beta-gallium(III) oxide (100) surface, 12.1 Å slab by PBE => electron affinity 5.05 eV [experimental value: electron affinity = 4 eV (single crystal, (100) face, photoemission spectroscopy)]
antifluorite Na2S (Fm-3m), (111) surface, 7.5 Å film by PBE+D3 => electron affinity 1.11 eV
InGaSeTe (R3m), nanosheet, N = 2 layers by HSE06@PBE (remark: doubtful) => electron affinity 4.29 eV
2H-tungsten ditelluride, nanosheet, N = 4 layers by HSE06@PBE => electron affinity 3.46 eV
ScCuTe<sub>2</sub> (scandium copper telluride) (P3m1), (11-20) face, 4.2 Å slab by PBE => electron affinity 4.00 eV
PdHfO3 (R-3), (11-20) surface, 8.2 Å film by PBEsol (remark: doubtful: the cells may differ in a second way, such as a distortion that only some of them made, so their differences needn't come from the stated change) => electron affinity 5.39 eV
Mg3SSeTe (P3m1), (11-20) surface plane, film 8.5 angstroms in thickness by PBEsol => electron affinity 3.45 eV
LiNbO3-type lithium tantalate (11-20) surface, 7.7 Å slab by WC => electron affinity 3.88 eV
ordered SnS<sub>0.5</sub>Se<sub>0.5</sub> (100) surface (Pmn2<sub>1</sub>), 4.1 Å slab by PBE => electron affinity 4.03 eV
HfPt<sub>3</sub>Se<sub>4</sub>Te<sub>4</sub> (P3m1), nanosheet, layer count 1 by r2SCAN+D3(BJ) (remark: doubtful) => electron affinity 5.03 eV
AlNbAs<sub>2</sub>Br<sub>2</sub> (Pm), nanosheet, N = 2 layers by HSE06@PBE (remark: doubtful) => electron affinity 4.87 eV
ordered Hg<sub>0.4</sub>Zn<sub>0.6</sub>S (11-20) surface (R3m), 3.9 Å slab by HSEsol => electron affinity 3.52 eV